ordered Ba0.5Sr0.5BiSb (Cm) (constrained to the BaCaBi2Sb2 lattice) was studied in DFT (PBE), where its mean NN distance equals 3.242 Å and its Sr-site bond length averaged over the 10 nearest neighbours equals 3.582 Å. Nb2O5 (niobium pentoxide) (Pmmn) ((010)-plane biaxial strain: -3%) was studied in DFT (PBEsol), where its maximum first-shell O–neighbour separation r_max equals 2.252 Å and its strain perpendicular to the (010) plane equals 2.734 %. Within DFT (PBEsol), Cu3Cd (Pmmm) is found to have a ΔH_f of 0.04 eV per atom. WAsBr (P-6m2) was studied in MACE-MPA-0 (machine-learned potential) (remark: doubtful: it includes the strain energy of another functional's geometry), where its ΔH_f equals 0.12 eV per atom. TaNb2C3 (Immm) was studied in r2SCAN meta-GGA, where its a-axis lattice constant equals 3.166 Å, its b-axis lattice constant equals 4.476 Å, its lattice parameter c equals 9.501 Å, its density ρ equals 9.938 g/cm3, its mean NN distance equals 2.230 Å and its smallest first-neighbour distance of niobium equals 2.238 Å. Within SevenNet-0 (machine-learned potential), Li2CuO2 (lithium cuprate) (C2/c) is found to have a ΔH_f of -1.27 eV per atom. When Li2CuO2 (Immm) is measured, the formation enthalpy is -780.6 kJ/mol, or -1.618 eV/atom (powder, 298 K, HCl solution calorimetry at room temperature). Within r2SCAN+rVV10, SnMgSTe (R3m) (biaxially strained by -1.5% in the (0001) plane, cell otherwise fixed) (remark: doubtful: the gap is so narrow that the bands may be crossed or inverted) is found to have a calculated direct gap E_g,dir of 1.224 eV. Within LAK, PbCd5S3Se3 (Cm) (remark: doubtful: it includes the strain energy of another functional's geometry) is found to have a ΔH_f of -0.81 eV per atom. Ga7As3PSb3 (P1) was studied in PET-OMat-S+D3(BJ) (machine-learned potential), where its ΔH_f equals -0.20 eV per atom. ordered Cd0.5Hg0.5Se (P3m1) ((0001)-plane biaxial strain: +0.5%) was studied in r2SCAN meta-GGA, where its elastic strain energy equals 0.314 meV/atom and its average in-plane stress (tensile positive) equals 0.412 GPa. RuMo2Si6 (P-3m1) was studied in MACE-MPA-0 (machine-learned potential), where its ΔH_f equals -0.13 eV per atom. Within DFT (PBE), W3VS8 (Pmm2) (sheared by +1.2% between the [001] and [100] axes) is found to have a density of states N(E) averaged over approximately E_F ± 0.4 eV of 0.233 states/eV per atom. CdZn3S3Te (P3m1) was studied in Stillinger-Weber (force field), where its C44 equals 30.30 GPa, its Voigt-Reuss-Hill Poisson ratio ν_VRH equals 0.319, its aggregate compressional wave velocity V_P equals 5.509 km s⁻¹, its polycrystalline shear wave velocity equals 2.842 km s⁻¹ and its θ_D from the mean sound velocity equals 331.7 K. Within SevenNet-l3i5 (machine-learned potential), Ca2TaZrO6 (P4/mmm) (at a pressure of 2.5 GPa) is found to have a mean atomic volume of 13.5 A^3/atom. MgSnO2 (P4mm) (at a pressure of 4 GPa) was studied in DFT-LDA, where its mean atomic volume equals 14.7 A^3/atom. VSO5 (Pnma) was studied in DFT (PBE), where its density ρ equals 2.898 g/cm3, its mean NN distance equals 1.560 Å, its a-axis lattice constant equals 11.09 Å, its b-axis lattice constant equals 5.189 Å, its lattice parameter c equals 6.489 Å and its V-site bond length averaged over the 6 nearest neighbours equals 1.938 Å. In the lab, it shows a = 7.376, b = 6.269, c = 7.082 Å (292 K, diffraction, on the paper's own axes). In the lab, VSO5 (α, P4/n) shows a density of 3.36 g/cm³ (powder, X-ray density).